First-principles data

Task: estimate the HSE06+D3(BJ) result for C2H4N2S2 (space group P21/c) (at 1 GPa).
Answer: atomic volume 11 Å^3/atom

Q: What does optB88-vdW give for ZrV$_2$S (space group Cmcm) (remark: doubtful: it includes the strain energy of another functional's geometry)?
A: The E$_f$ is -0.8 eV atom⁻¹.

Task: estimate the r²SCAN result for 4H-Ge (space group P63/mmc) (+3% shear strain between [0001] and [11-20]) (remark: without LO-TO splitting).
Answer: highest Γ-point phonon frequency 297 cm-1
In experiments on unstrained Ge (diamond cubic, Fd-3m), the highest zone-centre phonon is 300.5 cm⁻¹ (300 K, micro-Raman spectroscopy).

Q: What does SevenNet-0+D3(BJ) (machine-learned potential) give for Na$_2$ReF$_6$ (space group P$\bar{3}$m1) (remark: without LO-TO splitting)?
A: The highest Γ-point phonon frequency is 630 cm-1.

Task: estimate the rVV10 result for HfZrTaSe$_6$ (space group Cm).
Answer: incompressibility 38 GPa

Q: What does GGA-PBEsol give for Hf$_4$VC$_2$N$_3$ (space group I4mm)?
A: The N(E) within ~0.2 eV of E$_F$ is 0.409 states/eV per atom.

Q: What does r²SCAN give for BaMn2Ge2 (space group I4/mmm) (+2% biaxial strain in the (001) plane)?
A: The net magnetic moment μ is 1.3 Bohr magnetons per atom.

Q: What does GGA-PBEsol give for Rb$_2$KAg$_3$Sb$_2$ (space group R$\bar{3}$m) (+1% equibiaxial strain in (10$\bar{1}$0)) (remark: doubtful)?
A: The orientationally averaged effective hole mass (harmonic average) is 0.687 m_0.

Q: What does HISS give for C$_4$H$_{10}$N$_2$O$_4$ (space group Pccn) (+2% equibiaxial strain in (010)) (remark: doubtful)?
A: The orientationally averaged effective hole mass (harmonic average) is 2.987 m_0.

Task: estimate the vdW-DF3-opt1 result for La$_5$Y$_3$Sb$_8$ (space group R$\bar{3}$m) (+2.25% biaxial strain parallel to (0001), zero out-of-plane strain).
Answer: energy relative to the unstrained structure 12.71 meV/atom and mean in-plane stress σ$_∥$ (positive = tensile) 2.783 GPa

Q: What does GGA-PBEsol give for BeMn4Se3Te2 (space group Imm2) (remark: not the ground state)?
A: The net magnetic moment μ is 1.9 Bohr magnetons per atom.

Task: estimate the mTASK result for CaSc$_2$FeS$_6$ (space group R$\bar{3}$).
Answer: net magnetic moment μ 0.4 Bohr magnetons per atom

Q: What does r²SCAN give for BaLaC (space group P4/nmm)?
A: The E$_f$ is 0.1 eV atom⁻¹.

Q: What does GGA-PBEsol give for In$_3$GaTe$_3$Se (space group Cm) (uniaxially strained by +0.75% along [010])?
A: The atomic volume is 27 Å^3/atom.

Q: What does r²SCAN give for K3InF6 (space group I4/m)?
A: The conduction-band effective mass is 0.60 m_0.

Q: What does r²SCAN+SOC give for Ti2V4Pd3 (space group Fmm2) (+1.5% shear strain between [010] and [001])?
A: The calculated E$_{gap}$ is 0.0 eV.

Task: estimate the MS1 result for Ga5InP4Sb2 (space group P3m1).
Answer: atomic volume 24 Å^3/atom

Task: estimate the LAK result for Sn$_3$Si$_3$C$_4$Ge$_2$ (space group Cm) (+1.6% equibiaxial strain in (001)).
Answer: N(E) within ~0.4 eV of E$_F$ 0.085 states/eV per atom

Task: estimate the CHGNet 0.3.0 (machine-learned potential) result for 36H-SiC (-0.75% equibiaxial strain in (0001)).
Answer: atomic volume 10 Å^3/atom
Measurements on unstrained SiC (P3m1) find a volume of 10.33 Å³/atom (diffraction).

Task: estimate the PET-OMat-S (machine-learned potential) result for Ag$_2$CdGeSeTe$_3$ (space group Ama2).
Answer: incompressibility 39 GPa

Q: What does revTPSS give for WTiCSi (space group R3m)?
A: The calculated E$_{gap}$ is 0.0 eV.

Q: What does MACE-MPA-0 (machine-learned potential) give for Ti$_2$Ni$_{12}$Si$_7$ (space group P$\bar{3}$)?
A: The Hill shear modulus is 58.36 GPa, the aggregate Young's modulus Y (VRH) is 155.8 GPa, the C$_{11}$ is 247.3 GPa, the C$_{12}$ is 115.5 GPa, the C$_{13}$ is 138.8 GPa and the C$_{33}$ is 161.7 GPa.

Q: What does HSE06+D3 give for Xe (space group Fm-3m) (at 8 GPa)?
A: The calculated E$_{gap}$ is 6.9 eV.
In the lab, Xe (solid, Fm-3m) at ambient pressure shows a band gap of 9.33 eV.

Task: estimate the HSE06 result for Ti3Si5C8 (space group P3m1) (-1% biaxial strain in the (11-20) plane).
Answer: unit-cell edge length a 3.142 Å, c 20.61 Å, density 3.554 g/cm^3, average nearest-neighbor distance 1.895 Å, minimum distance from Si to its nearest neighbors 1.849 Å and maximum distance from Si to its first-shell neighbors 1.919 Å

Q: What does LDA give for C$_4$H$_5$N$_3$O$_2$ (space group P1) (uniaxial strain ∥ [010]: +2%, transverse dimensions constant)?
A: The orientationally averaged effective hole mass (harmonic average) is 1.741 m_0.

Q: What does vdW-DF-C09 give for Ti$_5$Al$_2$C$_3$ (space group R$\bar{3}$m) (remark: doubtful)?
A: The N(E) within ~0.2 eV of E$_F$ is 0.312 states/eV per atom.

Q: What does PBEsol+DMFT give for ZrRu$_8$ (space group I4/mmm)?
A: The calculated E$_{gap}$ is 0.0 eV.

Q: What does GGA-PBEsol give for Ru$_2$Ir$_9$Co (space group P4/mmm) (-1.2% equibiaxial strain in (001)) (remark: doubtful)?
A: The largest single-site spin moment (m$_{max}$) is 0.556 Bohr magnetons.

Q: What does r²SCAN give for CsNaMgPb (space group Ama2)?
A: The atomic volume is 42 Å^3/atom.

Task: estimate the GGA-PBEsol result for Ge2Si7C (space group R3m).
Answer: E$_f$ 0.2 eV atom⁻¹

Q: What does LDA give for NaLiZnO$_2$ (space group P3m1)?
A: The conduction-band effective mass is 0.29 m_0.

Q: What does GGA-PBEsol give for orthopyroxene MgGeO$_3$?
A: The conduction-band effective mass is 0.36 m_0.